- MnP-type IrSi (space group Pnma), (001) surface, 12.5 Å film: PBE DOS near E_F (about ±0.2 eV) 0.460 states/eV per atom
- monteponite (CdO), (001) surface plane, film thickness 4.7 Å: r²SCAN CBM depth below vacuum 4.57 eV
- WMoS2Se2 (space group Pm), sheet, 2 layers: r2SCAN+D3(BJ) cleaving energy 0.50 J/m2
- CoPdNi (space group P-3m1, no. 164), Zn_Co center, 12.5% Zn-doped: LDA DOS near E_F (about ±0.4 eV) 1.314 states/eV per atom, spin polarization near the Fermi level -63.23 %, total spin moment per cell 18.95 Bohr magnetons, maximum local spin moment 1.724 Bohr magnetons
- Ti3O5 (space group Cmcm, no. 63), (001) surface plane, film thickness 9.9 Å: PBEsol DOS near E_F (about ±0.2 eV) 0.487 states/eV per atom, maximum local spin moment 0.000 Bohr magnetons
- Ga3AlAs4 (space group P3m1, no. 156), (11-20) surface plane, film thickness 10.1 Å: PBEsol CBM depth below vacuum 3.81 eV
- AuIn (space group P4/mmm, no. 123), (110) surface plane, film thickness 13.4 Å: revPBE DOS near E_F (about ±0.2 eV) 0.353 states/eV per atom
- InGaAsBi (space group R3m), neutral Bi-on-As antisite, 28-atom cell: r²SCAN calculated E_gap (HOMO-LUMO) 0.000 eV
- TeSe2 (space group P1, no. 1): PBE (remark: doubtful: it relaxed to a cell whose proportions differ from the given one's by over 8%) alloy formation energy referenced to the P3121 phases of tellurium and selenium -10.98 meV per atom
- In5GaPAs5 (space group P3m1, no. 156), Va_As^0 center (site 5 of 5), 36-atom cell, chemical potentials of the pure elements: r²SCAN defect formation energy 2.84 eV
- H4MgCdO4 (space group C2/m): r2SCAN+D3(BJ) (remark: doubtful) hole conductivity effective mass (directional harmonic mean) 1.223 m0
- HfZr2Ti2N5 (space group I4/mmm, no. 139), (110) surface plane, film thickness 6.7 Å: PBE surface energy γ 1.27 J/m2
- monoclinic Ag2CO3, (001) surface plane, film thickness 5.0 Å: r²SCAN (remark: doubtful: it includes the strain energy of another functional's geometry) surface energy γ 0.46 J/m2
- Cu3Pt (space group Pm-3m), (111) surface, 10.6 Å film: PBE (remark: doubtful: the k-mesh, or the interpolation on it, may be too coarse) E_vac − E_F 5.03 eV
- insizwaite (PtBi2), (001) surface plane, film thickness 13.4 Å: PBEsol surface energy γ 0.65 J/m2
- PdAu (space group Pm-3m, no. 221): MS2 (remark: doubtful: it includes the strain energy of another functional's geometry) alloy formation energy referenced to the Im-3m phases of gold and palladium -87.94 meV per atom
- Cd (space group Fm-3m, no. 225): rSCAN volume 21.9 Å^3/atom; vs experiment: Cd (P63/mmc): volume 21.59 Å³/atom (diffraction)
- CdSb (space group Pbca), (010) surface, 4.1 Å film: PBEsol ionization potential 4.52 eV
- 2H-MoTe2 (space group P63/mmc, no. 194), 2D sheet, 2-layer-thick film: HSE06@PBE ionization potential 4.90 eV; vs experiment: MoTe2 (P63/mmc): ionisation energy 4.9 eV ((0001) face, photoemission)
- In2SbCl (space group P-6m2, no. 187), 2D sheet, 2-layer-thick film: rev-vdW-DF2 calculated bandgap energy 0.00 eV
- WGe2 (space group Immm, no. 71), Ti_W center, 1-in-9 doping, with +0.8% equibiaxial strain parallel to (100): r²SCAN DOS near E_F (about ±0.4 eV) 0.293 states/eV per atom
- rocksalt CrN, (110) surface plane, film thickness 4.3 Å: PBEsol (remark: not the ground state) E_vac − E_F 4.64 eV
- B27 TiSi, Ge_Si center, 1/16 substitution: SevenNet-l3i5 (machine-learned potential) substitution energy E_sub 0.45 eV
- CaAg (space group Cmcm), (010) surface, 11.4 Å film: r²SCAN (remark: doubtful: it includes the strain energy of another functional's geometry) surface energy γ 0.58 J/m2